DFT results

rhombohedral perovskite BiAlO3 was studied in HSE, where its calculated band gap equals 4.15 eV.
Within PET-MAD-S 1.6 (machine-learned potential), Hf2Ir (space group I4/mmm) is found to have a lowest optical phonon at the zone centre (negative if imaginary) of 113.0 cm⁻¹.
Cu2HgSiSe4 (space group I-42m) (-3% biaxial strain in the (001) plane) was studied in GGA-PBEsol, where its volume equals 21.6 Å³/atom.
Within HSE, Ba3SnS4 (space group Pmm2) is found to have a bulk modulus of 41 GPa.
TiNi2Ga (space group P4/mmm) was studied in DFT-LDA, where its density of states within about 0.2 eV of the Fermi level equals 0.801 states/eV per atom and its mean Fermi velocity equals 2.666 10⁵ m/s.
Within r²SCAN, Sc2HfC2 (space group Immm) is found to have a lattice constant a of 3.282 Å, a lattice constant b of 4.659 Å, a lattice constant c of 10.03 Å, a density of 6.334 g/cm³, a mean distance to the nearest neighbour of 2.289 Å and a mean distance from Sc to its 4 nearest neighbours of 2.317 Å.
FeSi2 (space group P4/mmm) (-1.6% biaxial strain in the (001) plane) was studied in HSE, where its volume equals 11.7 Å³/atom. Measurements on unstrained FeSi2 (P4/mmm) find a volume of 12.88 Å³/atom (diffraction).
Within HSE06+D3, ZrS3 (zirconium trisulphide) (space group P2_1/m) (-2% uniaxial strain along [100]) is found to have a lowest optical phonon at the zone centre (negative if imaginary) of 75.54 cm⁻¹.
Within r²SCAN, Hg4MgZnSeTe5 (space group Cm) is found to have a volume of 32.8 Å³/atom.
PF3 (phosphorus(III) fluoride) (space group Ama2) was studied in DFT-LDA (remark: without LO-TO splitting), where its top optical phonon equals 832 cm-1.
Within r²SCAN+rVV10, PtNiCuAl3 (space group P3m1) (-1.2% uniaxial strain along [1-100]) is found to have a density of states within about 0.2 eV of the Fermi level of 0.239 states/eV per atom and a uniaxial stress, positive in tension of -1.978 GPa.
Within HSE, Al3N2As (space group P3m1) is found to have a calculated band gap of 0.00 eV.
Within GGA-PBEsol, MgBi2O6 (space group P42/mnm) (+0.5% biaxial strain in the (001) plane) is found to have an energy relative to the unstrained cell of 0.406 meV/atom and a mean in-plane stress, positive in tension of 1.006 GPa.
Al2Se5 (space group I4/m) (-0.5% biaxial strain in the (001) plane) was studied in GGA-PBEsol (remark: without LO-TO splitting), where its top optical phonon equals 399 cm-1.
chalcopyrite zinc germanium diarsenide (+3.6% biaxial strain in the (110) plane) was studied in HSE, where its calculated smallest direct gap equals 0.451 eV, its energy relative to the unstrained cell equals 26.22 meV/atom and its mean in-plane stress, positive in tension equals 4.884 GPa. In experiments on unstrained ZnGeAs2 (I-42d), the band gap is 1.15 eV.
Within GGA-PBEsol, 2H-barium nickel trioxide (space group P6_3/mmc) (-2% uniaxial strain along [0001]) is found to have a lowest optical phonon at the zone centre (negative if imaginary) of 33.71 cm⁻¹.
CdPbGeO4 (space group Pmc2_1) was studied in HSE (remark: without LO-TO splitting), where its top optical phonon equals 585 cm-1.
LaPdAl (space group P-6m2) (on the lattice of LaPdGa) was studied in r²SCAN+SOC, where its calculated band gap equals 0.00 eV.
Within SevenNet-0+D3(BJ) (machine-learned potential), HfSiO4 (hafnium(IV) silicate) (space group P4/nbm) is found to have a volume of 9.6 Å³/atom. In the lab, HfSiO4 (I41/amd) shows a volume of 10.73 Å³/atom (diffraction).
Within HSE06+D3(BJ), CoAsO4 (space group C2/m) (+2.4% biaxial strain in the (100) plane) is found to have a calculated band gap of 4.04 eV.
Pb2HfNbO6 (space group R3m) was studied in SevenNet-l3i5 (machine-learned potential), where its elastic constant C44 equals 61.10 GPa, its Poisson's ratio (Hill average) equals 0.327, its longitudinal speed of sound in a polycrystal equals 4.682 km/s, its transverse speed of sound in a polycrystal equals 2.376 km/s and its elastic Debye temperature equals 326.8 K.
CsNa2As (space group R-3m) was studied in PET-MAD-S 1.6 (machine-learned potential), where its elastic constant C44 equals 4.38 GPa, its Poisson's ratio (Hill average) equals 0.222, its longitudinal speed of sound in a polycrystal equals 2.920 km/s, its transverse speed of sound in a polycrystal equals 1.746 km/s and its elastic Debye temperature equals 177.7 K.
Within SCAN, TiNiSi (space group P4/nmm) is found to have a density of states within about 0.2 eV of the Fermi level of 0.516 states/eV per atom.
YFI2 (space group P63/mmc) was studied in HSE06+BSE, where its binding energy of the lowest direct exciton equals 0.490 eV, its energy of the lowest bright exciton equals 3.106 eV and its refractive index at 589 nm with excitons equals 2.293.
Within HSEsol, ScNbO4 (scandium orthoniobate) (space group Cmc2_1) (+2.4% biaxial strain in the (001) plane) is found to have a lowest optical phonon at the zone centre (negative if imaginary) of -53.76 cm⁻¹.
RbTl2NbSe4 (space group I-42m) was studied in GGA-PBEsol, where its lowest optical phonon at the zone centre (negative if imaginary) equals 23.84 cm⁻¹, its mean electronic relative permittivity equals 7.051 and its long-wavelength refractive index (mean over directions) equals 2.655.
InGaP2 (space group P-4m2) (3 + 3 superlattice) was studied in r²SCAN, where its mean lattice thermal conductivity at 300 K equals 30.89 W/(m K), its lattice thermal conductivity across the c axis at 300 K equals 34.49 W/(m K), its lattice thermal conductivity along the c axis at 300 K equals 23.67 W/(m K) and its mean lattice thermal conductivity at 300 K with a single isotope of each element equals 31.66 W/(m K).
Within MACE-MPA-0 (machine-learned potential), LaAu2Pt3 (space group Cmmm) is found to have an energy of formation of -0.63 eV/atom.
Within N12, AuAlS2 (space group P2/c) (+2.25% uniaxial strain along [001]) is found to have a volume of 18.4 Å³/atom.
Within PBEsol+SOC, LuNbSi (space group P4/nmm) (on the lattice of YNbSi) is found to have a density of states within about 0.2 eV of the Fermi level of 0.982 states/eV per atom.
Within HSE06+D3(BJ), Ga2NP (space group Cm) is found to have a density of states within about 0.4 eV of the Fermi level of 0.040 states/eV per atom.
Rb2WOCl5 (space group I4mm) (+1.5% uniaxial strain along [001]) was studied in r²SCAN, where its density of states within about 0.2 eV of the Fermi level equals 0.439 states/eV per atom, its energy relative to the unstrained cell equals 0.255 meV/atom and its uniaxial stress, positive in tension equals 0.243 GPa.